Within r2SCAN with independent particles and HSE06's gap, at long wavelengths, Na2Tl12TiNb6O24 in C2/m is found to have a long-wavelength birefringence in the independent-particle approximation of 0.070 and a zero-frequency IPA refractive index n(0) of 2.07. Within r2SCAN+rVV10 with independent particles and HSE06's gap, at long wavelengths, Dy9S8F11 in Imm2 is found to have a long-wavelength birefringence in the independent-particle approximation of 0.178 and a zero-frequency IPA refractive index n(0) of 2.27. Within r2SCAN+rVV10 with independent particles and HSE06's gap, at long wavelengths, Cs6Cd6Te11 in P1 (gap: HSE06, wavelength: 589, thickness: 500) is found to have a long-wavelength birefringence in the independent-particle approximation of 0.247. orthorhombic lanthanum molybdenum oxide (LaMoO3) in Pnma was studied in r2SCAN+U with independent particles and r2SCAN+U's gap, at long wavelengths, where its long-wavelength birefringence in the independent-particle approximation equals 0.037 and its zero-frequency IPA refractive index n(0) equals 2.30. trigonal Hg2AsO3 in P-31m was studied in r2SCAN with independent particles and HSE06's gap, at long wavelengths, where its long-wavelength birefringence in the independent-particle approximation equals 1.066 and its zero-frequency IPA refractive index n(0) equals 2.27. tetragonal ZnSi7As2 in I-4m2 was studied in r2SCAN with independent particles and HSE06's gap, at long wavelengths, where its long-wavelength birefringence in the independent-particle approximation equals 0.026 and its zero-frequency IPA refractive index n(0) equals 3.31. Within r2SCAN+rVV10 with independent particles and HSE06's gap, at long wavelengths, tetragonal lithium barium tin sulfide (Li2BaSnS4) in I-42m is found to have a long-wavelength birefringence in the independent-particle approximation of 0.016 and a zero-frequency IPA refractive index n(0) of 2.17. Within r2SCAN+U with independent particles and r2SCAN+U's gap, at long wavelengths, rhombohedral zirconium vanadium oxide (ZrVO3) in R3c is found to have a long-wavelength birefringence in the independent-particle approximation of 0.062 and a zero-frequency IPA refractive index n(0) of 2.41. orthorhombic zinc tin oxide (Zn3Sn4O7) in Cmc2_1 was studied in r2SCAN with independent particles and HSE06's gap, at long wavelengths, where its long-wavelength birefringence in the independent-particle approximation equals 0.021 and its zero-frequency IPA refractive index n(0) equals 2.17. rhombohedral Zn2Ge3Te5 in R3m was studied in r2SCAN with independent particles and HSE06's gap, at long wavelengths, where its long-wavelength birefringence in the independent-particle approximation equals 0.500 and its zero-frequency IPA refractive index n(0) equals 4.36. Within r2SCAN with independent particles and HSE06's gap, at long wavelengths, TiO2 in Pbcn is found to have a long-wavelength birefringence in the independent-particle approximation of 0.099 and a zero-frequency IPA refractive index n(0) of 2.43. In the lab, TiO2 (anatase, I41/amd) shows a refractive index of 2.55 (in air). In the lab, TiO2 (rutile, P42/mnm) shows a size of the birefringence of 0.2869 (at 589 nm, 298 K). Ga6Sn2GeSe9 in P31m was studied in r2SCAN+rVV10 with independent particles and HSE06's gap, at long wavelengths, where its long-wavelength birefringence in the independent-particle approximation equals 0.096 and its zero-frequency IPA refractive index n(0) equals 2.77. Within r2SCAN with independent particles and HSE06's gap, at long wavelengths, tetragonal gallium oxide (GaO) in P4_2/m is found to have a long-wavelength birefringence in the independent-particle approximation of 0.025 and a zero-frequency IPA refractive index n(0) of 1.89. trigonal Ca5Li2Si4S8 in P-3m1 was studied in r2SCAN+rVV10 with independent particles and HSE06's gap, at long wavelengths, where its long-wavelength birefringence in the independent-particle approximation equals 0.034 and its zero-frequency IPA refractive index n(0) equals 2.39. Within r2SCAN with independent particles and HSE06's gap, at long wavelengths, hexagonal tungsten sulfide (WS2) in P6_3/mmc is found to have a long-wavelength birefringence in the independent-particle approximation of 0.606 and a zero-frequency IPA refractive index n(0) of 3.38. In the lab, it shows a size of the birefringence of 1.31 (roughly, optically negative, for light of 1,550 nm, by spectroscopic ellipsometry, on exfoliated multilayer flakes) and a refractive index of 2.44 (layered, uniaxial, at 1550 nm, along c, spectroscopic ellipsometry). Within r2SCAN with independent particles and HSE06's gap, at long wavelengths, trigonal CuSbTeSe in P3m1 is found to have a long-wavelength birefringence in the independent-particle approximation of 0.872 and a zero-frequency IPA refractive index n(0) of 4.82. CrVO4 in Pnc2 was studied in r2SCAN+U with independent particles and r2SCAN+U's gap, at long wavelengths, where its long-wavelength birefringence in the independent-particle approximation equals 0.484 and its zero-frequency IPA refractive index n(0) equals 3.01. Mg2AuAlO4 in P2/m was studied in r2SCAN with independent particles and HSE06's gap, at long wavelengths, where its long-wavelength birefringence in the independent-particle approximation equals 0.297 and its zero-frequency IPA refractive index n(0) equals 2.20. Within r2SCAN with independent particles and HSE06's gap, at long wavelengths, hexagonal potassium magnesium titanium bromide (K3MgTiBr9) in P6_3 is found to have a long-wavelength birefringence in the independent-particle approximation of 0.006 and a zero-frequency IPA refractive index n(0) of 1.88. Within r2SCAN with independent particles and HSE06's gap, at long wavelengths, rhombohedral PtRh3Zr3YSb4 in R3m is found to have a long-wavelength birefringence in the independent-particle approximation of 0.015 and a zero-frequency IPA refractive index n(0) of 3.83. orthorhombic GeSeS in Pmmn was studied in r2SCAN+D4 with independent particles and HSE06's gap, at long wavelengths, where its long-wavelength birefringence in the independent-particle approximation equals 0.132 and its zero-frequency IPA refractive index n(0) equals 2.55. Al2Te3 in Imm2 was studied in r2SCAN+rVV10 with independent particles and HSE06's gap, at long wavelengths, where its long-wavelength birefringence in the independent-particle approximation equals 0.084 and its zero-frequency IPA refractive index n(0) equals 2.68. trigonal GaAsHCl in P3m1 was studied in r2SCAN with independent particles and HSE06's gap, at long wavelengths, where its long-wavelength birefringence in the independent-particle approximation equals 0.383 and its zero-frequency IPA refractive index n(0) equals 2.30. Within r2SCAN with independent particles and HSE06's gap, at long wavelengths, tetragonal ZnLaPO in P4/nmm is found to have a long-wavelength birefringence in the independent-particle approximation of 0.185 and a zero-frequency IPA refractive index n(0) of 2.83. Within r2SCAN with independent particles and G0W0's gap, at long wavelengths, cotunnite-type ZrO2 in Pnma is found to have a long-wavelength birefringence in the independent-particle approximation of 0.032 and a zero-frequency IPA refractive index n(0) of 2.27. When ZrO2 (phase not stated) is measured, the size of the birefringence is 0.07 and the refractive index is 2.19 (average index). In8Te12S3 in C2/c was studied in r2SCAN+rVV10 with independent particles and HSE06's gap, at long wavelengths, where its long-wavelength birefringence in the independent-particle approximation equals 0.096 and its zero-frequency IPA refractive index n(0) equals 3.33. orthorhombic magnesium vanadium sulfide (MgV2S4) in Pnnm was studied in r2SCAN+rVV10 with independent particles and HSE06's gap, at long wavelengths, where its long-wavelength birefringence in the independent-particle approximation equals 0.923 and its zero-frequency IPA refractive index n(0) equals 3.40. GaAsHI in P3m1 was studied in r2SCAN+rVV10 with independent particles and HSE06's gap, at long wavelengths, where its long-wavelength birefringence in the independent-particle approximation equals 0.187 and its zero-frequency IPA refractive index n(0) equals 2.52. Within r2SCAN+U with independent particles and r2SCAN+U's gap, at long wavelengths, orthorhombic barium copper oxide (BaCuO2) in Cmcm is found to have a long-wavelength birefringence in the independent-particle approximation of 0.814 and a zero-frequency IPA refractive index n(0) of 2.36. Within an independent-particle absorption spectrum (r2SCAN+rVV10, shifted to HSE06's gap), tetragonal indium gallium telluride (In6Ga4Te25) in P4/m is found to have a long-wavelength birefringence in the independent-particle approximation of 0.722, a spread of the absorption onset energy E_onset between polarisations of 0.36 eV, a zero-frequency IPA refractive index n(0) of 3.59, an IPA optical dielectric constant of 12.88, a theoretical maximum solar cell efficiency for a film 50 nm thick of 16.9 % and a theoretical offset of the absorption edge above E_g of 0.12 eV. orthorhombic CuSrO2 was studied in r2SCAN+U with independent particles and r2SCAN+U's gap, at long wavelengths, where its long-wavelength birefringence in the independent-particle approximation equals 0.776 and its zero-frequency IPA refractive index n(0) equals 2.29. Within r2SCAN with independent particles and HSE06's gap, at long wavelengths, YSiHBrF3 in Cmcm is found to have a long-wavelength birefringence in the independent-particle approximation of 0.252 and a zero-frequency IPA refractive index n(0) of 1.66.